DFT results

| crystal | space group | case | functional | remark | result | experiment |
|---|---|---|---|---|---|---|
| AgMo6S8 | R-3 | uniaxially strained by +1.5% along [1-100] | GFN1-xTB (tight binding) | doubtful: the cells may differ in a second way, such as a distortion that only some of them made, so their differences needn't come from the stated change | DOS within ~0.4 eV of EF 0.678 states/eV per atom; energy difference ΔE with respect to the unstrained lattice -2.998 meV/atom; uniaxial stress σ (positive in tension) -0.082 GPa | - |
| NbVLi2O6 | R-3 | - | DFT-PBEsol | - | second-order elastic constant C33 291.9 GPa; second-order elastic constant C44 106.6 GPa; polycrystalline Poisson's ratio ν (Hill average) 0.218; vL (polycrystal) 8.161 km/s; transverse acoustic velocity vT in polycrystalline form 4.900 km/s; θD from the mean sound velocity 754.1 K | - |
| Ruddlesden-Popper HfSr2O4 | I4/mmm | - | HSE03 | - | computed bandgap energy 4.97 eV | - |
| L12-ordered PtFe3 | - | - | DFT-PBEsol | - | DOS within ~0.2 eV of EF 1.151 states/eV per atom; ⟨vF⟩ 3.164 10⁵ m/s; electron spin polarization in an energy window around EF -40.61 %; largest on-site spin moment 2.604 Bohr magnetons | ordered moment = 2.7 μB (for Fe) |
| SnNi2Cu | Fm-3m | - | SevenNet-l3i5 (machine-learned potential) | - | E_form -0.16 eV atom⁻¹ | - |
| SiGe | P-6m2 | +1.6% uniaxial strain along [11-20] | PET-OMat-S (machine-learned potential) | - | lowest ω_opt(Γ) (< 0 if imaginary) 51.20 cm-1 | - |
| MoTiCrN3 | P3m1 | - | DFT (LDA) | - | total magnetic moment per atom 0.35 μ_B/atom | - |
| Mn2VSr4O10 | I4/mmm | - | DFT-r2SCAN | - | largest on-site spin moment 3.190 Bohr magnetons | - |
| ordered Si2.5Ge0.5N4 | Pm | uniaxially strained by +2.4% along [010] | HSE06@PBE | - | computed bandgap energy 5.13 eV | - |
| Co3Cu7Sb3 | P63 | - | DFT-PBE | - | lattice constant a 7.244 Å; c lattice constant 7.932 Å | - |
| ordered AlP0.25As0.75 | Pmm2 | (001)-plane biaxial strain: +3% | r2SCAN+D3(BJ) | - | V/N 22.7 Å³ per atom | - |
| HfTi2CN2 | Immm | - | DFT-PBEsol | - | longest N bond length in the first coordination shell 2.196 Å | - |